How well do first-principles methods describe La3Al (Pm-3m)?

Debye temperature
- measured: 160 K (single crystal, calorimetric, T^3 term of the low-temperature heat capacity in 5 T)
- calculated, LDA: 203 K
- calculated, PET-OMat-S (machine-learned potential): 184.9 K
- calculated, r2SCAN: 195.6 K
- calculated, PET-OMAD-S (machine-learned potential): 177.2 K
- calculated, PBEsol: 204.7 K
- calculated, MACE-MPA-0 (machine-learned potential): 210.5 K

Lattice constant a
- measured: 5.059 Å (single crystal, 300 K, single-crystal X-ray diffraction)
- calculated, PBEsol: 4.887 Å
- calculated, r2SCAN: 4.988 Å
- calculated, PBE: 4.984 Å

Electron-phonon coupling
- measured: 0.88 (single crystal, by McMillan's formula, McMillan equation)
- calculated, linear response in PBEsol: 1.64
- calculated, linear response in r2SCAN: 2.99
- calculated, r2SCAN: 2.9